TaNbO₄ (C2/m) by HSE → theoretical smallest direct band-gap energy E_g,dir 1.47 eV, calculated density 6.93 g/cc
ZnGa₂GeN₄ (I-42m) by HSE06+D3 → theoretical smallest direct band-gap energy E_g,dir 3.16 eV, bandgap calculated with spin–orbit coupling (SOC) 3.16 eV, calculated density 6.24 g/cc, decomposition energy (negative if stable) 9 meV/atom; vs observed: ZnGa2GeN4 (alloy, P63mc): band gap 3.02 eV
NaInS2 (I-42d) by HSE → theoretical smallest direct band-gap energy E_g,dir 3.02 eV
InAs3Se6 (P21/m) by HSE → theoretical smallest direct band-gap energy E_g,dir 0.92 eV
Zn4BeS5 (I-4) by HSE → theoretical smallest direct band-gap energy E_g,dir 3.80 eV, calculated density 3.83 g/cc, decomposition energy (negative if stable) 12 meV/atom
AgCu₂TaS₄ (P-42m) by HSE → theoretical smallest direct band-gap energy E_g,dir 3.36 eV, bandgap calculated with spin–orbit coupling (SOC) 2.75 eV
Sr₂VO₄ (Fd-3m) by HSE → theoretical smallest direct band-gap energy E_g,dir 2.06 eV, calculated density 4.56 g/cc, decomposition energy (negative if stable) 234 meV/atom; vs observed: Sr2VO4 (I4/mmm): band gap 0.2 eV (film, optical conductivity)
CdIn₂Se₄ (cadmium indium selenide) (P-3m1) by HSE06+D3 → theoretical smallest direct band-gap energy E_g,dir 0.48 eV, calculated density 5.87 g/cc, decomposition energy (negative if stable) 100 meV/atom; vs observed: CdIn2Se4 (P-42m): density 5.54 g/cm³ (direct experimental density, not x-ray); CdIn2Se4 (pseudocubic, P-42m): smallest direct gap 1.72 eV (300 K, optical)